First-principles data

| Formula | Space group | System | Theory | Result | observed |
|---|---|---|---|---|---|
| Ba3Lu4O9 | R32 | - | HSE06 | calculated VBM–CBM gap 4.77 eV | Ba3Lu4O9 (R3): band gap = 5.64 eV (powder, diffuse reflectance) |
| In2Ga2S3Se | R3m | - | r²SCAN | calculated VBM–CBM gap 1.27 eV | - |
| TaSnSe2 | P-6m2 | -0.75% uniaxial strain along [1-100] | MACE-MPA-0 (machine-learned potential) | strain energy per atom 0.424 meV per atom; uniaxial stress σ (positive in tension) -0.751 GPa | - |
| BaRhO6I | P312 | - | r2SCAN+D3(BJ)-ATM | formation energy -1.35 eV atom⁻¹ | - |